DFT results

Formula & Space group & Case & Functional & Remark & Result & lab value \\
\hline
Ce1 Co3 Ga2 & P$\bar{6}$2m, No. 189 & - & r2SCAN & - & atomic volume 15.3 Å³/atom & - \\
Bi2 In1 Te4 & R$\bar{3}$m, No. 166 & - & LDA & - & elastic shear modulus 16 GPa; Young's modulus 43 GPa & - \\
PtHf23N12 & Pmm2 & no spin & r2SCAN & - & formation energy per atom -1.27 eV/atom & - \\
Ca1 Pt1 Sn1 & Pnma, No. 62 & neutral vacant tin site, tin-rich environment & r2SCAN & - & ΔE$_{f}$ 2.29 eV & - \\
Ba2 Cd1 Se3 & Pnma, No. 62 & - & PBEsol & - & elastic shear modulus 22 GPa; Young's modulus 55 GPa & - \\
La8CrV7O32 & P1 & - & HSE06 & - & atomic volume 13.9 Å³/atom & - \\
Bi1 F1 Pb1 Se2 & P4/nmm, No. 129 & - & the study of doping limits (r2SCAN+rVV10, against HSE06's band edges) & - & p-type Fermi-level pinning energy above the valence-band maximum 0.70 eV; n-type Fermi-level limit below E$_{C}$ 0.01 eV & - \\
Ti$_{2}$GaN MAX phase & - & - & r2SCAN, Reuss's bound at 300 K & - & Reuss bulk modulus K$_{R}$ at room temperature (r2SCAN) 164.3 GPa & bulk modulus = 189 GPa (powder, synchrotron XRD in a diamond anvil cell to 50 GPa) \\
PbSn15S32 & R-3m & (0001) surface & r2SCAN & may be polar & surface formation energy 0.39 J/m^2 & - \\
Ni3Pt2 & P-1 & (01-1) surface & r2SCAN & - & E$_{ads}$ of CO (r2SCAN) -1.759 eV & - \\
B1 N4 Zr5 & I4/m, No. 87 & - & r2SCAN & 94% if the elements aren't told apart & relative area of the most exposed facet family in the Wulff construction 61 % & - \\
Mg9Hg7O16 & C2/m & no spin & B3LYP & - & theoretical band gap 3.63 eV & - \\
Bi4 La2 Ni1 & P$\bar{4}$m2, No. 115 & - & r2SCAN & - & atomic volume 29.8 Å³/atom & - \\
Mg1 N1 Zr3 & Pm$\bar{3}$m, No. 221 & interstitial hydrogen atom & r2SCAN & - & binding energy of a single interstitial H atom 0.38 eV; ΔV$_{rel}$(H_i) 0.3 Å³; change in the cell's net magnetic moment due to a single hydrogen interstitial 0.00 Bohr magnetons & - \\
Ac2 Cu3 & Cmcm, No. 63 & - & r2SCAN & - & atomic volume 24.9 Å³/atom & - \\
Al1 Ca2 Pt4 Si3 & C222, No. 21 & spin-paired calculation & r2SCAN & - & D$_{calc}$ 9.19 g/cm³; cohesive energy 5.50 eV/atom; N(E$_{F}$) 0.46 per eV per atom & - \\
YCrO3 & Pnma & - & r2SCAN+U & - & elastic shear modulus 106 GPa; Young's modulus 272 GPa & - \\
Bi11 O38 P1 Sr8 & P2, No. 3 & - & r2SCANh & - & atomic volume 15.2 Å³/atom & - \\
(130) Bi5 Hg2 In1 surface & Cm, No. 8 & - & r2SCAN+rVV10 & perhaps lowered by a distortion & surface formation energy 0.46 J/m^2 & - \\
InGaTe & R-3m & - & r2SCAN+rVV10 & - & D$_{calc}$ 5.96 g/cm³; formation energy ΔE$_{cp}$ relative to the most competing phases 136 meV per atom; cohesive energy 2.88 eV/atom; N(E$_{F}$) 0.36 per eV per atom & - \\
Zn15SnO16 & Cm & - & B3LYP & - & theoretical band gap including spin-orbit coupling 2.19 eV; D$_{calc}$ 5.56 g/cm³; formation energy ΔE$_{cp}$ relative to the most competing phases 48 meV per atom & - \\
cubic Y2O3 & Ia-3 & - & derived from HSE06, and from the study of self-trapping (r2SCAN, with the carrier's self-interaction removed), with any spin-orbit correction & - & theoretical energy gap, corrected for any spin-orbit coupling, minus the depth of the self-trapped electron state below the CBM 4.03 eV & - \\
BaAg2O2 & I41/amd & - & HSEsol & - & atomic volume 18.0 Å³/atom & - \\
(001) N5 Sc1 Ti4 surface & I4/m, No. 87 & - & r2SCAN & - & workfunction 2.54 eV & - \\
(11$\bar{2}$1) Ir1 Sn1 Zr1 surface & P$\bar{6}$2m, No. 189 & - & PBEsol & - & surface formation energy 1.50 J/m^2 & - \\
Tb2Ti2O7 & Fd-3m & - & r2SCAN & - & formation energy per atom -3.65 eV/atom & - \\
Cu2 Hg1 Se2 Si1 Te2 & C2, No. 5 & - & r2SCAN & - & electronic contribution to the dielectric constant from r2SCAN 12.75 & - \\
stannite CuZn2GaSe4 & I-42m & - & a calculation of effective masses (r2SCAN on HSE06's structure, without spin-orbit coupling) & - & energy separation to the next band at the valence band maximum 0.08 eV & - \\
(023) Al1 Hf4 N2 surface & Cmcm, No. 63 & - & PBEsol & - & surface formation energy 2.07 J/m^2 & - \\
(21$\bar{1}$) Si24 Ta11 W1 surface & C2, No. 5 & - & r2SCAN & - & surface formation energy 2.08 J/m^2 & - \\
Bi1 Br2 F1 & Immm, No. 71 & - & r2SCAN+D4 & - & D$_{calc}$ 5.35 g/cm³; formation energy ΔE$_{cp}$ relative to the most competing phases 51 meV per atom & - \\
Ge1 In2 O6 Zn1 & R3, No. 146 & - & an optimally tuned hybrid (PBE-based, with a spin-orbit correction) & - & theoretical E$_{g}$^dir − E$_{g}$ (optimally tuned hybrid) 0.12 eV & - \\